Computed values

C16Co2F24Se8 (P-1), in the C16Co2F24S8 lattice; HSE06 (remark: doubtful: the run may have ended in a false, metastable or unconverged electronic or spin state); net spin moment 0.00 μ_B/atom
Fe4C2AsSe (P-6m2); r2SCAN; net spin moment 0.81 μ_B/atom
CoAg (R-3m), at 6 GPa; PBEsol; net spin moment 0.83 μ_B/atom
FeCoPd2 (P3m1); r2SCAN; net spin moment 1.35 μ_B/atom
Eu2O2Se (P-3m1), in the Eu2O2S lattice; HSE06; net spin moment 2.40 μ_B/atom
RaMnTeO6 (P312), at p = 6 GPa; PBEsol; net spin moment 0.33 μ_B/atom
Ca2Co3PdGe2P2 (C2); r2SCAN; net spin moment 0.26 μ_B/atom
Rb2FeF5 (P4/mmm), +3% axial strain in the [001] direction; r2SCAN; net spin moment 0.00 μ_B/atom
NiFe (P4/nmm); WC; net spin moment 1.45 μ_B/atom; vs lab value: Fe0.5Ni0.5 (alloy, Fm-3m): saturation moment per atom = 1.65 μB (magnetisation)
V2MoSeTe5 (Cm); r2SCAN+rVV10; net spin moment 0.22 μ_B/atom
CoNiCl6 (P-31m), +2% axial strain in the [0001] direction; r2SCAN+rVV10; net spin moment 0.12 μ_B/atom
vanadium monotelluride (VTe) (Cmcm), (001) plane strained biaxially by -1%; HSE06; net spin moment 0.00 μ_B/atom